{"compound": "InCoO3", "space_group": "P63/mmc, hexagonal", "method": "r²SCAN", "net spin moment [μB per atom]": 0.72}
{"compound": "VSnS4", "space_group": "P3m1, trigonal", "system": "FM", "method": "LDA (VWN)+U", "net spin moment [μB per atom]": 0.17}
{"compound": "erbium orthoniobate (ErNbO4)", "space_group": "Cmmm, orthorhombic", "method": "PBEsol", "net spin moment [μB per atom]": 0.50}
{"compound": "Co5Pd3", "space_group": "C2/m", "system": "-1.5% uniaxial strain along [010]", "method": "vdW-DF-cx", "net spin moment [μB per atom]": 1.21}
{"compound": "vanadium(III) oxide bromide (VOBr)", "system": "two-dimensional (2D) nanosheet, biaxially strained in plane by +4%", "method": "optB86b-vdW+U", "net spin moment [μB per atom]": 0.67}
{"compound": "tau-AlMn", "space_group": "P4/mmm", "method": "LDA", "net spin moment [μB per atom]": 1.12}
{"compound": "Mg4OsN4", "space_group": "P-43m, cubic", "method": "PBEsol", "remark": "doubtful", "net spin moment [μB per atom]": 0.19}
{"compound": "Cs2AuMnCl6", "space_group": "P-3m1, trigonal", "system": "at p = 8 GPa", "method": "PBEsol", "net spin moment [μB per atom]": 0.41}
{"compound": "CsNdO2", "space_group": "I41/amd, tetragonal", "method": "HSE06", "net spin moment [μB per atom]": 0.75}
{"compound": "TiMnGa2", "space_group": "Cmmm", "method": "LDA", "net spin moment [μB per atom]": 0.50}
{"compound": "Ba2SbVO6", "space_group": "P4/mmm, tetragonal", "system": "ferromagnetic (001) planes stacked antiferromagnetically", "method": "PBE", "net spin moment [μB per atom]": 0.00}
{"compound": "MnZn4", "space_group": "Im-3m, cubic", "method": "PBEsol", "remark": "not the ground state", "net spin moment [μB per atom]": 0.00}
{"compound": "CuCoAl", "space_group": "Pmmm", "system": "on the lattice of CuRhAl", "method": "LDA", "net spin moment [μB per atom]": 0.00}
{"compound": "Li3Fe3PdO8", "space_group": "R-3m, rhombohedral", "method": "LDA+U", "net spin moment [μB per atom]": 1.00}
{"compound": "cubic perovskite SrCoO3", "space_group": "Pm-3m", "method": "SCAN", "net spin moment [μB per atom]": 0.55, "expt.": "saturation moment per atom 0.5 μB (cubic perovskite)"}
{"compound": "Eu5CuSb3", "space_group": "P63/mcm, hexagonal", "method": "PBE+U", "net spin moment [μB per atom]": 3.89}
{"compound": "SbVBi2I2", "space_group": "P-6m2", "method": "LAK", "net spin moment [μB per atom]": 0.52}
{"compound": "RbVCl3", "space_group": "P63/mmc, hexagonal", "system": "(0001) plane strained biaxially by +0.75%", "method": "PBEsol", "net spin moment [μB per atom]": 0.60}
{"compound": "CdI2-type cobaltous bromide", "method": "rev-vdW-DF2", "net spin moment [μB per atom]": 0.99}
{"compound": "MnNiP", "space_group": "P-62m", "system": "+1.5% biaxial strain in the (0001) plane", "method": "RPBE", "net spin moment [μB per atom]": 0.74}
{"compound": "L12 PtNi3", "space_group": "Pm-3m", "method": "PBEsol", "net spin moment [μB per atom]": 0.61, "expt.": "saturation moment per atom 0.38 μB (Cu3Au type (L1_2), ordered, annealed, ordered; extrapolated to 0 K)"}
{"compound": "MnHg2S3", "space_group": "I-4m2, tetragonal", "method": "PBEsol", "net spin moment [μB per atom]": 0.00}
{"compound": "Mo3ReS5Se3", "space_group": "P3m1, trigonal", "system": "+3% [1-100] uniaxial strain", "method": "PBE+D3(BJ)", "net spin moment [μB per atom]": 0.04}
{"compound": "CrRuPt2Cd2", "space_group": "R3m, rhombohedral", "method": "RPBE", "remark": "doubtful", "net spin moment [μB per atom]": 0.35}
{"compound": "FePt2Ni", "space_group": "P4/mmm, tetragonal", "system": "+1.5% shear deformation between [100] and [001]", "method": "optB86b-vdW", "net spin moment [μB per atom]": 1.16}
{"compound": "BaSrRu2O6", "space_group": "Fm-3m, cubic", "system": "at p = 7.5 GPa", "method": "PBE", "net spin moment [μB per atom]": 0.33}
{"compound": "FeCo4", "space_group": "I4/mmm, tetragonal", "system": "+2% [100] uniaxial strain", "method": "LAK", "net spin moment [μB per atom]": 2.00, "expt.": "unstrained Fe0.2Co0.8 (alloy): saturation moment per atom 1.95 μB"}
{"compound": "BaSrV2O6", "space_group": "P-6m2, hexagonal", "method": "PBE", "net spin moment [μB per atom]": 0.04}
{"compound": "Co3Al", "space_group": "P-3m1, trigonal", "system": "-1% [11-20] uniaxial strain", "method": "PBE", "net spin moment [μB per atom]": 0.00}
{"compound": "TiZrCrN3", "space_group": "I4mm, tetragonal", "method": "PBE", "net spin moment [μB per atom]": 0.38}
{"compound": "TiReS4", "space_group": "P-6m2, hexagonal", "method": "r²SCAN", "net spin moment [μB per atom]": 0.12}
{"compound": "ZnCuO2", "space_group": "P4/mmm, tetragonal", "system": "lattice fixed to that of ZnCdO2", "method": "PBE", "net spin moment [μB per atom]": 0.00}